DFT results

- GeBiTe₂ (space group No. 166), point defect V(Bi) (q = 0), cell size N_atoms = 28: PBEsol mean radial displacement of the defect's first coordination shell (positive outward) -0.073 Å, maximum displacement of a host atom from its unrelaxed position 0.209 Å
- ScBiSb₂Te₆ (space group No. 8), atomically thin sheet, N = 2 layers: PET-OMAD-S+D3(BJ) (machine-learned potential) cleavage energy 0.75 J m-2
- HfZr₄Ta₂N₇ (space group No. 12): PBEsol (remark: doubtful: it includes the strain energy of another functional's geometry) formation energy per atom -1.70 eV per atom
- ordered BiSbSe₁.₅Te₁.₂₅S₀.₂₅ (space group No. 6): r2SCAN+D3(BJ) (remark: doubtful: it includes the strain energy of another functional's geometry) energy relative to the composition-weighted average of Bi₂Sb₂Se₃Te₃ and Bi₂Sb₂Se₃S₃ in their R3m forms -4.462 meV atom⁻¹
- NbReSi (space group No. 189): PBE volume per atom 15.0 Å3/atom
- SnPbSSe, atomically thin sheet: LDA E_vac − E_CBM 3.33 eV
- ordered In₀.₂Al₀.₈P₀.₆As₀.₄ (space group No. 44): r2SCAN lattice parameter along the a axis 3.976 Å, b lattice parameter 3.987 Å, c-axis lattice parameter 28.23 Å
- WGeSi (space group No. 8), point defect Ga(Si) (next to 5 Ge and 5 W), 1/12 substitution: r2SCAN DOS within ~0.4 eV of E_F 0.195 states/eV per atom
- full-Heusler Ni₂MnSn: PBE lattice parameter along the a axis 6.058 Å, density 8.694 g/cc, mean nearest-neighbour distance 2.623 Å, min. internuclear distance 2.623 Å; vs lab value: a = 6.053 Å (L21, 298 K)
- lithium arsenide (Li₃As) (space group No. 225), point defect V(As) (q = 0), cell size N_atoms = 64: PW91 (remark: doubtful) M_tot per cell 0.204 μB, largest single-site spin moment (m_max) 0.011 μB
- zirconium orthosilicate (ZrSiO₄) (space group No. 141): PBE calculated E_g^dir 5.129 eV
- molybdenum mononitride (MoN) (space group No. 194), (11-20)-oriented surface, 4.2-Å-thick slab: r2SCAN (remark: doubtful) DOS within ~0.2 eV of E_F 0.408 states/eV per atom
- indium(III) nitride (InN), point defect C(N), doped with 12.5% carbon: PBEsol (remark: doubtful) M_tot per cell 0.229 μB, largest single-site spin moment (m_max) 0.053 μB
- ordered KBr₀.₇₅Cl₀.₂₅ (space group No. 221), point defect S(Br), 1/12 substitution: PBE M_tot per cell 1 μB, largest single-site spin moment (m_max) 0.437 μB
- cesium hexafluorobismuthate (CsBiF₆) (space group No. 148), (11-20)-oriented surface, 12.0-Å-thick slab: PBEsol surface energy σ 0.07 J m-2
- Ti₅VO₁₀ (space group No. 38), point defect N(O) (site 1 of 6), doped with 10% nitrogen: PBE DOS within ~0.4 eV of E_F 0.444 states/eV per atom, spin polarization P close to the Fermi level 21.46 %, M_tot per cell 2.339 μB, largest single-site spin moment (m_max) 1.931 μB
- TaWSi2C4 (space group P3m1), neutral Cu interstitial, 32-atom cell: r2SCAN DOS within ~0.4 eV of E_F 0.279 states/eV per atom
- Si₆Ge₅C (space group No. 1): SevenNet-l3i5 (machine-learned potential) volume per atom 21.0 Å3/atom
- (001)-oriented Ti₃Te₄ surface (space group No. 12), 12.4-Å-thick slab: PBE mean nearest-neighbour distance 2.675 Å, slab thickness between the outermost nuclei 11.40 Å, min. internuclear distance 2.572 Å
- (010)-oriented ordered TaAs₀.₅P₀.₅ surface (space group No. 44), 3.4-Å-thick slab: PBE (remark: doubtful: the gap is so narrow that the bands may be crossed or inverted) calculated band gap 0.06 eV
- cobalt aluminide (CoAl) (space group No. 164): PBEsol lattice parameter along the a axis 2.663 Å, c-axis lattice parameter 12.44 Å
- ordered SnS₁.₇₅Te₀.₂₅ (space group No. 160), point defect S(Sn) (q = 0) (next to 5 S and 1 Te), 24-atom supercell, referenced to the pure elements: PW91 (remark: doubtful: it includes the strain energy of another functional's geometry) formation enthalpy 1.97 eV
- tetragonal BaO2 (space group I4/mmm): PW91 volume per atom 17.2 Å3/atom; vs lab value: volume = 16.52 Å³/atom (diffraction)
- Mg2Zn3O5 (space group Cm): MACE-MPA-0 (machine-learned potential) VRH shear modulus G 44.03 GPa, VRH Young's modulus 118.1 GPa